Simulation summary

[GGA-PBEsol] BaZnF4 in R-3m, at 15 GPa: theoretical smallest direct gap = 5.231 eV
[GW (G0W0@PBE)] ordered AlP0.5As0.5 in P3m1, no. 156, +1.5% strain applied along the [11-20] axis: theoretical smallest direct gap = 2.886 eV
[DFT-LDA] GaAl2As3 in Imm2, no. 44, under an applied pressure of 4.5 GPa: theoretical smallest direct gap = 1.590 eV
[LAK] Ba2YNbO6 in Fm-3m, no. 225, ε_biax = +2% in the (111) plane, all other strains zero: theoretical smallest direct gap = 3.311 eV; vs expt.: unstrained Ba2YNbO6 (Fm-3m): band gap = 3.8 eV (powder, diffuse reflectance)
[HSE06 hybrid DFT] LiBeP in P4/nmm, no. 129, ε_biax = +0.5% in the (001) plane: theoretical smallest direct gap = 2.318 eV
[r2SCAN meta-GGA] TiO2 in C2/c, no. 15: theoretical smallest direct gap = 4.053 eV; vs expt.: TiO2 (anatase, I41/amd): smallest direct gap = 3.5 eV
[DFT-LDA] Sc2InAl2N5 in R-3m, -1% uniaxial strain along [0001]: theoretical smallest direct gap = 2.291 eV
[GW (G0W0@PBE)] litharge (PbO), ε_biax = -1.5% in the (001) plane: theoretical smallest direct gap = 2.220 eV; vs expt.: unstrained PbO (P4/nmm): smallest direct gap = 2.84 eV (300 K, optical absorption)
[HSE06 hybrid DFT] Cd2HgS2Se in P3m1, no. 156, ε_biax = +1.6% in the (0001) plane, all other strains zero: theoretical smallest direct gap = 0.823 eV
[HSE06@PBE] SrMgF4 in P4/mmm, no. 123: theoretical smallest direct gap = 7.958 eV
[GGA-PBE] Pb2SnTiO6 in P4mm, no. 99: theoretical smallest direct gap = 2.064 eV
[GGA-PBE] TiRuO3 in R3c, no. 161, ε_biax = -1% in the (0001) plane: theoretical smallest direct gap = 0.373 eV
[HSE06@PBE] GeS, 2D form, uniaxial strain of +1.6% in the sheet plane, transverse to the shortest primitive vector, no Poisson relaxation: theoretical smallest direct gap = 2.165 eV
[PBE0@PBE] NaLiSe in F-43m, -2.25% biaxial strain in the (001) plane: theoretical smallest direct gap = 4.123 eV
[GGA-PBE] Si4Ge3Sn in Cm, +2.4% uniaxial strain along [010], other dimensions held (remark: doubtful: the gap is so narrow that the bands may be crossed or inverted): theoretical smallest direct gap = 0.118 eV
[HSE06@PBE] wurtzite AlN in P63mc, -1.5% uniaxial strain along [11-20]: theoretical smallest direct gap = 5.504 eV; vs expt.: unstrained AlN (hexagonal, P63mc): band gap = 6.28 eV (0 K)
[GW (G0W0@PBE)] ordered Si0.5Ge0.5 in Ama2, no. 40: theoretical smallest direct gap = 0.897 eV
[PBE0@PBE] GaS, sheet, +1.5% uniaxial strain in its plane, at right angles to a shortest lattice vector: theoretical smallest direct gap = 3.896 eV
[HSE06@PBE] CdBe3Te4 in P-43m, no. 215: theoretical smallest direct gap = 2.521 eV
[HSE03] wurtzite MgO in P63mc, +0.75% biaxial strain in the (0001) plane: theoretical smallest direct gap = 4.656 eV; vs expt.: unstrained MgO (Fm-3m): band gap = 7.8 eV (direct)
[BLYP] ordered AlSb0.25As0.75 in P-43m, no. 215: theoretical smallest direct gap = 0.804 eV
[HSE06@PBE] GaBP2 in R3m, no. 160: theoretical smallest direct gap = 2.001 eV
[B3PW91] ordered Sn0.5Ge0.5 in P63mc, no. 186, ε_biax = +1.2% in the (11-20) plane: theoretical smallest direct gap = 0.309 eV
[HSE06@PBE] Ga2AlAs3 in Imm2, no. 44, at the lattice parameters of Ga2AlP3: theoretical smallest direct gap = 2.379 eV